* ordered BaHf0.5Ti0.5N2 [P4mm, No. 99]: a calculation of effective masses (r2SCAN on HSE06's structure, without spin-orbit coupling) hole mass in the heaviest direction 10.99 mₑ, holes' distance to the next band at their edge 0.00 eV, electrons' least distance to the next band, among the states near their edge 0.48 eV, holes' least distance to the next band, among the states near their edge 0.00 eV
* Cd3ZrSe2Cl6 [P2]: a calculation of effective masses (r2SCAN on HSE06+D3's structure, without spin-orbit coupling) (remark: or more) hole mass in the heaviest direction 50 mₑ
* Tl2CdSnTe4 [I-42m, No. 121]: r2SCAN+rVV10 hole mass in the heaviest direction 1.35 mₑ, holes' distance to the next band at their edge 0.63 eV, electrons' least distance to the next band, among the states near their edge 1.48 eV, holes' least distance to the next band, among the states near their edge 0.54 eV, complexity factor of the electrons 3.8
* CdAs2 (cadmium diarsenide) [I4_122, No. 98]: r2SCAN+rVV10 hole mass in the heaviest direction 0.63 mₑ, holes' distance to the next band at their edge 0.50 eV, electrons' least distance to the next band, among the states near their edge 1.91 eV, holes' least distance to the next band, among the states near their edge 0.41 eV, mean mass of the heavier carrier 0.44 mₑ, contrast between the electrons' and the holes' directions 1.8; vs lab value: hole mass 0.346 m_e (in the basal plane, cyclotron resonance)
* LaCuTeS [P2_1/c, No. 14]: DFT (r2SCAN) hole mass in the heaviest direction 0.96 mₑ, holes' distance to the next band at their edge 0.02 eV, electrons' least distance to the next band, among the states near their edge 0.92 eV, holes' least distance to the next band, among the states near their edge 0.00 eV, complexity factor of the holes 1.5
* NaCl-type barium monoselenide: r2SCAN+rVV10 hole mass in the heaviest direction 0.78 mₑ, holes' distance to the next band at their edge 0.00 eV, electrons' least distance to the next band, among the states near their edge 3.38 eV, holes' least distance to the next band, among the states near their edge 0.00 eV
* α-tellurium(I) iodide [P-1, No. 2]: r2SCAN+rVV10 hole mass in the heaviest direction 25.54 mₑ, holes' distance to the next band at their edge 0.36 eV, electrons' least distance to the next band, among the states near their edge 0.21 eV, holes' least distance to the next band, among the states near their edge 0.09 eV
* Tl2WO4 (thallium(I) tungstate) [P-3m1, No. 164]: r2SCAN+rVV10 hole mass in the heaviest direction 3.31 mₑ, holes' distance to the next band at their edge 0.98 eV, electrons' least distance to the next band, among the states near their edge 0.28 eV, holes' least distance to the next band, among the states near their edge 0.46 eV, distance from the electrons' edge to the other spin's 0.00 eV, distance from the holes' edge to the other spin's 0.00 eV
* Cs2HfI6 (caesium hafnium iodide) [Fm-3m, No. 225]: r2SCAN+rVV10 hole mass in the heaviest direction 1.11 mₑ, holes' distance to the next band at their edge 0.00 eV, electrons' least distance to the next band, among the states near their edge 0.00 eV, holes' least distance to the next band, among the states near their edge 0.00 eV, distance from the electrons' edge to the other spin's 0.00 eV, distance from the holes' edge to the other spin's 0.00 eV
* NaInO2 [R-3m]: DFT (r2SCAN) hole mass in the heaviest direction 14.818 mₑ, holes' distance to the next band at their edge 0.00 eV
* Sr2CdAs2 [Cmc2_1, No. 36]: DFT (r2SCAN) hole mass in the heaviest direction 1.45 mₑ, density-of-states mass of the holes 0.59 mₑ, holes' distance to the next band at their edge 0.14 eV, holes' least distance to the next band, among the states near their edge 0.09 eV, contrast between the electrons' and the holes' directions 7.8, mean mass of the heavier carrier 0.47 mₑ
* ordered GaPSe0.75S3.25 [P1, No. 1]: r2SCAN+rVV10 hole mass in the heaviest direction 2.26 mₑ, holes' distance to the next band at their edge 0.47 eV, electrons' least distance to the next band, among the states near their edge 0.02 eV, holes' least distance to the next band, among the states near their edge 0.34 eV, distance from the electrons' edge to the other spin's 0.00 eV, distance from the holes' edge to the other spin's 0.00 eV
* AsTeI [Pc, No. 7]: r2SCAN+rVV10 hole mass in the heaviest direction 1.90 mₑ, density-of-states mass of the holes 0.80 mₑ, holes' distance to the next band at their edge 0.52 eV, holes' least distance to the next band, among the states near their edge 0.34 eV, mean mass of the heavier carrier 0.32 mₑ
* Sc2Ge2O7 (scandium digermanate) [Fd-3m, No. 227]: DFT (r2SCAN) hole mass in the heaviest direction 2.32 mₑ, holes' distance to the next band at their edge 0.18 eV, electrons' least distance to the next band, among the states near their edge 0.00 eV, holes' least distance to the next band, among the states near their edge 0.00 eV, distance from the electrons' edge to the other spin's 0.00 eV, distance from the holes' edge to the other spin's 0.00 eV
* Cs2PdI2Br4 [I4/mmm]: r2SCAN+rVV10 hole mass in the heaviest direction 1.248 mₑ, holes' distance to the next band at their edge 0.00 eV, greatest mass of either carrier in any direction 1.62 mₑ, greater of the two carriers' density-of-states masses 4.23 mₑ
* BaCd2Sb2 [P-3m1, No. 164]: r2SCAN+rVV10 hole mass in the heaviest direction 0.46 mₑ, holes' distance to the next band at their edge 0.00 eV, electrons' least distance to the next band, among the states near their edge 0.76 eV, holes' least distance to the next band, among the states near their edge 0.00 eV, distance from the electrons' edge to the other spin's 0.00 eV, distance from the holes' edge to the other spin's 0.00 eV
* Mn3GeTe4 [R-3m, No. 166]: r2SCAN+rVV10 hole mass in the heaviest direction 0.43 mₑ, holes' distance to the next band at their edge 0.35 eV, electrons' least distance to the next band, among the states near their edge 0.05 eV, holes' least distance to the next band, among the states near their edge 0.09 eV
* Pb2TiSnO6 [I4mm]: DFT (r2SCAN) hole mass in the heaviest direction 1.54 mₑ, holes' distance to the next band at their edge 0.28 eV, electrons' least distance to the next band, among the states near their edge 0.12 eV, holes' least distance to the next band, among the states near their edge 0.19 eV
* Ga2AsSeI [Pmn2_1, No. 31]: DFT (r2SCAN) (remark: or more) hole mass in the heaviest direction 50 mₑ
* ThGeO4 (thorium orthogermanate) [I4_1/a, No. 88]: DFT (r2SCAN) hole mass in the heaviest direction 4.68 mₑ, holes' distance to the next band at their edge 0.00 eV, electrons' least distance to the next band, among the states near their edge 0.75 eV, holes' least distance to the next band, among the states near their edge 0.00 eV, distance from the electrons' edge to the other spin's 0.00 eV, distance from the holes' edge to the other spin's 0.00 eV
* Bi3IBr [C2/m, No. 12]: r2SCAN+rVV10 hole mass in the heaviest direction 1.51 mₑ, holes' distance to the next band at their edge 0.23 eV, electrons' least distance to the next band, among the states near their edge 0.27 eV, holes' least distance to the next band, among the states near their edge 0.14 eV, mean mass of the heavier carrier 0.97 mₑ
* chalcopyrite silver aluminum disulfide: DFT (r2SCAN) hole mass in the heaviest direction 3.55 mₑ, holes' distance to the next band at their edge 0.40 eV, least vertical distance from the electrons' band to the next, near its edge 0.65 eV, holes' least distance to the next band, among the states near their edge 0.24 eV, distance from the electrons' edge to the other spin's 0.00 eV, distance from the holes' edge to the other spin's 0.00 eV
* MgGa2GeO6 [R3, No. 146]: DFT (r2SCAN) hole mass in the heaviest direction 2.89 mₑ, holes' distance to the next band at their edge 0.24 eV, electrons' least distance to the next band, among the states near their edge 3.75 eV, holes' least distance to the next band, among the states near their edge 0.06 eV
* CsIO3 (caesium iodate) [R3m, No. 160]: r2SCAN+rVV10 hole mass in the heaviest direction 1.46 mₑ, holes' distance to the next band at their edge 0.61 eV, electrons' least distance to the next band, among the states near their edge 0.00 eV, holes' least distance to the next band, among the states near their edge 0.53 eV, distance from the electrons' edge to the other spin's 0.00 eV, distance from the holes' edge to the other spin's 0.00 eV